Simulation summary

With GW (G0W0 from PBE), we obtain for RuFe3Si4 (R3) ((0001) plane strained biaxially by +1%) (remark: doubtful: the step to a band edge, which was taken from another method's bands, may not hold here) a theoretical minimum direct energy gap of 0.206 eV. With DFT-PBEsol, we obtain for NiCu7In4 (P-3m1) (at a pressure of 8 GPa) an average volume per atom of 13.6 Å^3/atom. With MACE-MPA-0 (machine-learned potential), we obtain for CrMoN2 (P-3m1) an elastic stiffness constant C44 of 173.9 GPa. Calculations on Pb3Cd3S2Se4 (P4mm) with PET-OMat-S (machine-learned potential) (remark: without LO-TO splitting) yield a maximum zone-center phonon frequency (no LO-TO splitting) of 236 cm⁻¹. With DFT (LDA), we obtain for V2AlC MAX phase (P63/mmc) (under uniaxial strain of -1.2% in the [11-20] direction) a theoretical band gap Eg of 0.00 eV. In the lab, unstrained V2AlC (MAX phase, P63/mmc) shows a band gap of 0 eV (a metal, no gap). Calculations on YScInN3 (Imm2) with optB88-vdW yield a formation enthalpy of -1.31 eV per atom. With vdW-DF-cx, we obtain for HfZr3N4 (C2/m) (remark: doubtful: it includes the strain energy of another functional's geometry) a formation enthalpy of -2.20 eV per atom. Calculations on IrO2 (P42/mnm) (-2.25% biaxial strain in the (001) plane, other dimensions held) with DFT-PBEsol yield a theoretical band gap Eg of 0.00 eV. In experiments on unstrained IrO2 (rutile, P42/mnm), the band gap is 0 eV (metallic, no gap). Calculations on MnCoPdNi (Pmmm) ((001) biaxial strain, ε∥ = +1%, ε⊥ = 0) with DFT (LDA) yield a density of states within about 0.2 eV of the Fermi energy of 1.390 states/eV per atom, a spin polarization ratio near the Fermi energy of -8.01 % and a largest local spin magnetic moment μ_spin of 2.993 Bohr magnetons. With MACE-MPA-0 (machine-learned potential), we obtain for AlBN2 (P3m1) a formation enthalpy of -0.97 eV per atom. With GFN1-xTB (tight binding), we obtain for WMo3S4Se4 (Cm) (under uniaxial strain of +4.5% in the [001] direction) an orientationally averaged effective hole mass (harmonic average) of 1.970 mₑ. With DFT (LDA), we obtain for Ag3Cu3Al2 (Pm) (constrained to the Ag3Cu3Sn2 lattice) an average nearest-neighbor distance ⟨dNN⟩ of 2.669 Å and an average nearest-neighbor distance at the 12-coordinate Al site of 2.797 Å. Calculations on HfTa2NbO8 (Imm2) (under uniaxial strain of -1% in the [010] direction) with rev-vdW-DF2 yield a density of states within about 0.4 eV of the Fermi energy of 0.359 states/eV per atom. Calculations on TlGaTe2 (R-3m) with DFT (r2SCAN) yield a density of states within about 0.2 eV of the Fermi energy of 0.284 states/eV per atom. With DFT-PBEsol, we obtain for ordered W0.75Mo0.25O3 (P4/mmm) ((110) plane strained biaxially by -2.4%) an average volume per atom of 13.4 Å^3/atom. Calculations on Na2SnCSbO7 (P21/m) with DFT-PBEsol yield a formation enthalpy of -1.56 eV per atom. Calculations on GaAl3B2As6 (Cm) ((001) biaxial strain, ε∥ = -1.5%, ε⊥ = 0) with HSEsol yield a theoretical minimum direct energy gap of 1.022 eV. Calculations on ZrHfN2 (P4/mmm) (on the lattice of ZrTiN2) with DFT-PBEsol yield a density of states within about 0.2 eV of the Fermi energy of 0.280 states/eV per atom, an avg. Fermi velocity vF of 10.84 10⁵ m/s, a Hill-averaged shear modulus GH of 200.8 GPa, a Young's modulus (Voigt–Reuss–Hill average) of 513.2 GPa, an elastic stiffness constant C11 of 636.2 GPa and an elastic stiffness constant C12 of 352.1 GPa. With SevenNet-0+D3(BJ) (machine-learned potential), we obtain for ordered Hf0.5Zr0.5I4 (P2) an incompressibility of 12 GPa. Calculations on Rh6PtNi (P-6m2) with DFT-PBEsol yield a density of states within about 0.2 eV of the Fermi energy of 1.706 states/eV per atom, a spin polarization ratio near the Fermi energy of -1.44 % and a largest local spin magnetic moment μ_spin of 0.835 Bohr magnetons. Calculations on VNbO4 (P21) (AFM, alternating (001) planes) with DFT (r2SCAN) yield a largest local spin magnetic moment μ_spin of 1.694 Bohr magnetons. Calculations on BaCuF4 (Cmc21) (-2% uniaxial strain along [001]) with DFT (LDA) (remark: doubtful) yield an average volume per atom of 13.1 Å^3/atom. In experiments on unstrained BaCuF4 (Cmc21), the volume is 14.46 Å³/atom (diffraction). With DFT-PBE, we obtain for BaNa2S2 (P-3m1) an average volume per atom of 27.4 Å^3/atom. With DFT (r2SCAN), we obtain for NbO2 (I41/amd) (-1% biaxial strain in the (001) plane) a density of states within about 0.2 eV of the Fermi energy of 0.224 states/eV per atom, an energy relative to the unstrained structure of 5.523 meV/atom and a direction-averaged in-plane stress σip (positive for tension) of -7.766 GPa.